Computed values

Q: What does GGA-PBE give for HfTaW (Imma, No. 74)?
A: The V/N is 19.2 Å³ per atom.

Task: estimate the AM05 result for TiNiCuLi (P4mm, No. 99) (remark: doubtful: it includes the strain energy of another functional's geometry).
Answer: E_f -0.06 eV per atom

Q: What does PET-OMat-S (machine-learned potential) give for AlNbC₂ (P6₃mc, No. 186) (remark: without LO-TO splitting)?
A: The ω_max(Γ) is 779 1/cm.

Q: What does GGA-PBEsol give for Ir₂Sb (Fm3̄m, No. 225)?
A: The lowest optical phonon frequency at Γ (imaginary shown as negative) is 154.2 1/cm.

Task: estimate the PBE+U result for CsMnF₅ (Pmc2₁, No. 26).
Answer: V/N 18.4 Å³ per atom

Task: estimate the GGA-PBEsol result for Al₂CH₂ (I4̄m2, No. 119).
Answer: ρ 1.782 g/cc, mean nearest-neighbor separation 1.808 Å, a-axis length 3.702 Å, lattice constant c 9.247 Å and mean Al-site bond distance (CN = 5) 1.899 Å

Task: estimate the rev-vdW-DF2 result for Ge₂SSe (P2₁/m, No. 11).
Answer: calculated Eg^dir 1.075 eV
When Ge2SSe (alloy, Pnma) is measured, the smallest direct gap is 1.38 eV (polarised absorption and photoreflectance).

Q: What does PET-MAD-S 1.6 (machine-learned potential) give for Ga₂AlN₃ (P3m1, No. 156) (remark: without LO-TO splitting)?
A: The ω_max(Γ) is 762 1/cm.

Task: estimate the MACE-MPA-0 (machine-learned potential) result for Ba₃SnNb₂O₉ (P4/mmm, No. 123).
Answer: V/N 14.6 Å³ per atom

Task: estimate the PET-MAD-S 1.6 (machine-learned potential) result for TaSiC₂ (P3m1, No. 156).
Answer: bulk modulus B0 211 GPa

Q: What does MACE-MPA-0 (machine-learned potential) give for Ga₇SbAs₈ (Pm, No. 6)?
A: The V/N is 24.6 Å³ per atom.

Q: What does GGA-PBE give for In₃P₂As (I4̄m2, No. 119)?
A: The a-axis length is 4.270 Å, the lattice constant c is 18.08 Å, the ρ is 4.850 g/cc and the mean nearest-neighbor separation is 2.603 Å.

Task: estimate the r²SCAN result for RuPt (P4/mmm, No. 123) (-1.6% equibiaxial strain in (001)).
Answer: ε⊥ (normal to the (001) plane) 1.730 %

Q: What does GGA-PBE give for Heusler TaRu₂Al (Fm3̄m, No. 225)?
A: The a-axis length is 6.183 Å, the ρ is 11.52 g/cc, the mean nearest-neighbor separation is 2.677 Å, the shortest bond length from Ta to its first coordination sphere is 2.677 Å and the longest center-to-vertex distance in the Ta coordination polyhedron is 2.677 Å.
Experimentally, it has a = 6.13 Å (powder X-ray diffraction).

Q: What does PW91 give for HfNiGe₂Si₂ (C2, No. 5)?
A: The calculated band gap is 0.00 eV.

Task: estimate the PET-OMAD-S (machine-learned potential) result for Na₂SnWO₆ (R3̄, No. 148) (-0.75% equibiaxial strain in (0001)).
Answer: V/N 11.7 Å³ per atom

Q: What does vdW-DF-cx give for WS₂ (P6₃/mmc, No. 194) (+2% equibiaxial strain in (0001))?
A: The calculated Eg^dir is 1.600 eV.
As measured, unstrained WS2 (P63/mmc) has a smallest direct gap of 1.97 eV (spectroscopic ellipsometry).

Task: estimate the GGA-PBEsol result for Ag₆Cu₆Sn₃Sb (Pmm2, No. 25) (-4.5% (001) biaxial strain, out-of-plane dimension fixed).
Answer: average in-plane stress (σxx + σyy)/2 (tensile > 0) -14.44 GPa

Q: What does LDA give for Si₃Ge₂Sn (P3m1, No. 156)?
A: The E_f is 0.09 eV per atom.

Q: What does r²SCAN give for Ge₂N₂O (Cmc2₁, No. 36) (-0.5% uniaxial deformation along [001])?
A: The longest center-to-vertex distance in the N coordination polyhedron is 1.833 Å and the average strain perpendicular to the loading direction is 0.058 %.

Q: What does GGA-PBE give for Ti₂CuZnSi₄ (P4̄m2, No. 115)?
A: The density of states N(E) averaged over approximately EF ± 0.2 eV is 0.201 states/eV per atom.

Task: estimate the MACE-MPA-0 (machine-learned potential) result for K₂TaNbO₆ (Amm2, No. 38).
Answer: V/N 13.4 Å³ per atom

Task: estimate the GGA-PBEsol result for CuInSe₂ (C2/m, No. 12).
Answer: calculated band gap 0.00 eV
When CuInSe2 (chalcopyrite, I-42d) is measured, the band gap is 0.99 eV.

Task: estimate the r²SCAN result for NaMoSO (R3m, No. 160) (+2% (0001) biaxial strain, out-of-plane dimension fixed).
Answer: density of states N(E) averaged over approximately EF ± 0.2 eV 0.425 states/eV per atom, average vF 4.506 10⁵ m/s, E_strain 8.468 meV per atom and average in-plane stress (σxx + σyy)/2 (tensile > 0) 4.713 GPa

Q: What does GGA-PBE give for SnWSe₅ (I4mm, No. 107)?
A: The density of states N(E) averaged over approximately EF ± 0.2 eV is 0.413 states/eV per atom.

Q: What does PET-OMAD-S (machine-learned potential) give for tetragonal BaTiO₃ (P4mm, No. 99) (+1.5% equibiaxial strain in (001))?
A: The V/N is 12.9 Å³ per atom.
Experiment gives unstrained BaTiO3 (P4mm) a volume of 12.86 Å³/atom (diffraction).

Task: estimate the GGA-PBEsol result for Re₃Mn₃In₂C₂ (P4mm, No. 99) (remark: not the ground state).
Answer: a-axis length 4.036 Å, lattice constant c 7.994 Å, ρ 12.46 g/cc, mean nearest-neighbor separation 2.139 Å, shortest bond length from Mn to its first coordination sphere 1.881 Å and longest center-to-vertex distance in the Mn coordination polyhedron 2.019 Å

Task: estimate the GGA-PBEsol result for NbW₃CrN₅ (P3m1, No. 156) (-1.5% (0001) biaxial strain, out-of-plane dimension fixed).
Answer: magnetic moment 0.04 μB/atom

Q: What does GGA-PBE give for RuRh (Pm-3m) (remark: doubtful)?
A: The magnetic moment is 0.55 μB/atom.

Task: estimate the AM05 result for Hf₄Ta₃ (Imm2, No. 44) (at 3 gigapascals).
Answer: V/N 19.4 Å³ per atom

Q: What does LDA give for Co₂GaAl (P4/mmm, No. 123) (+1% uniaxial deformation along [110])?
A: The density of states N(E) averaged over approximately EF ± 0.2 eV is 0.527 states/eV per atom and the average vF is 2.575 10⁵ m/s.

Q: What does r²SCAN give for Ge3N2P2 (P21/m)?
A: The calculated band gap is 0.47 eV.